- magnesium boron nitride (Mg3BN3) (P4/mmm, tetragonal): r2SCAN meta-GGA (remark: without LO-TO splitting) top optical phonon 1777 cm-1
- ZrTiGe2O8 (Immm, orthorhombic): r2SCAN meta-GGA (remark: without LO-TO splitting) top optical phonon 832 cm-1
- Tl4SbBi3 (P-43m), on the lattice of In4SbBi3: PET-OMAD-S (machine-learned potential) (remark: without LO-TO splitting) top optical phonon 147 cm-1
- TiRh4 (I4/mmm, tetragonal), on the lattice of CrRh4: r2SCAN meta-GGA (remark: without LO-TO splitting) top optical phonon 265 cm-1
- NiFe3 (Pmmm, orthorhombic): EAM (force field) (remark: doubtful: it relaxed to a cell whose proportions differ from the given one's by over 8%; without LO-TO splitting) top optical phonon 284 cm-1
- Ge9C (R3m, rhombohedral), +1.6% uniaxial strain along [0001], other dimensions held: PET-OMAD-S (machine-learned potential) (remark: without LO-TO splitting) top optical phonon 593 cm-1
- Cu2CdSnTe4 (I-42m): PET-MAD-S 1.6 (machine-learned potential) (remark: without LO-TO splitting) top optical phonon 181 cm-1; vs measured: highest zone-centre phonon = 196 cm⁻¹ (powder, Raman)
- Mg2Hg2SeTe3 (P3m1, trigonal), on the lattice of Cd2Hg2SeTe3: r2SCAN meta-GGA (remark: without LO-TO splitting) top optical phonon 262 cm-1
- Ti4PtLi (P4/mmm, tetragonal), -0.8% biaxial strain in the (110) plane: PET-OMat-S (machine-learned potential) (remark: without LO-TO splitting) top optical phonon 387 cm-1
- SrAuCuSi2 (I-4m2, tetragonal): PET-OMAD-S (machine-learned potential) (remark: without LO-TO splitting) top optical phonon 371 cm-1
- Mg8Cu2AlZn (P422), +0.5% uniaxial strain along [001]: r2SCAN meta-GGA (remark: without LO-TO splitting) top optical phonon 310 cm-1
- Au4Cu (I4/mmm, tetragonal): DFT (PBEsol) (remark: without LO-TO splitting) top optical phonon 201 cm-1
- Na2Te5 (C2/m, monoclinic): r2SCAN meta-GGA (remark: without LO-TO splitting) top optical phonon 172 cm-1
- ZrPtNi4 (F-43m, cubic), at 2.5 GPa: r2SCAN meta-GGA (remark: without LO-TO splitting) top optical phonon 385 cm-1
- Cd5OSe4 (I-4m2, tetragonal): PET-OMAD-S (machine-learned potential) (remark: without LO-TO splitting) top optical phonon 336 cm-1
- Li2TlI3 (P-4m2), at 3 GPa: DFT (PBEsol) (remark: without LO-TO splitting) top optical phonon 418 cm-1